{"compound": "Co3Si7", "space_group": "Im-3m", "method": "r2SCAN", "E_f [eV/atom]": -0.24}
{"compound": "ramsdellite-type titanium(IV) oxide", "method": "r2SCAN", "cell volume per atom [A^3/atom]": 11.3, "expt.": "volume = 11.43 Å³/atom (diffraction)"}
{"compound": "In3AsTe3", "space_group": "Cm", "system": "(010) surface", "method": "r²SCAN+rVV10", "ionization energy [eV]": 5.07}
{"compound": "NaSr2Nb4Zn12", "space_group": "#160", "method": "r²SCAN+rVV10", "E_f [eV/atom]": -0.12}
{"compound": "KMnW2O8", "space_group": "#2", "method": "r²SCAN+U", "elastic shear modulus [GPa]": 38, "Young modulus [GPa]": 99}
{"compound": "rock-salt HfC", "space_group": "Fm-3m", "system": "(100) surface", "method": "PET-MAD, on structures that it relaxed and DFT didn't", "remark": "on (100), with the saddle 0.35 eV below the gas", "activation energy for dissociative chemisorption of H2O(g) (ML potential energies and geometries) [eV]": 0.00}
{"compound": "LuTa5C6", "space_group": "#12", "method": "r2SCAN", "theoretical density [g/cm^3]": 13.90, "formation energy with respect to competing phases [meV/atom]": -17, "cohesive energy per atom [eV/atom]": 8.21, "electronic density of states at the Fermi level N(EF) [per eV per atom]": 0.26}
{"compound": "Hf2C", "space_group": "#227", "system": "(111) facet", "method": "r2SCAN", "surface energy [J m-2]": 2.53}
{"compound": "HfNi2Si2", "space_group": "I4/mmm", "method": "r2SCAN", "total magnetic moment per atom [μB per atom]": 0.00}
{"compound": "CaPa2CO4", "space_group": "#166", "method": "r2SCAN", "elastic shear modulus [GPa]": 71, "Young modulus [GPa]": 184}
{"compound": "BaLu2Se4", "space_group": "#63", "method": "r2SCAN", "theoretical density [g/cm^3]": 6.79, "cohesive energy per atom [eV/atom]": 5.17, "expt.": "BaLu2Se4 (CaFe2O4 type, Pnma): density = 6.97 g/cm³ (X-ray)"}
{"compound": "GeSb4Te4", "space_group": "P-3m1", "method": "r²SCAN+D4", "theoretical density [g/cm^3]": 6.35, "formation energy with respect to competing phases [meV/atom]": 25, "electronic density of states at the Fermi level N(EF) [per eV per atom]": 0.03, "expt.": "GeSb4Te4 (trigonal): density = 6.507 g/cm³ (calculated from X-ray cell)"}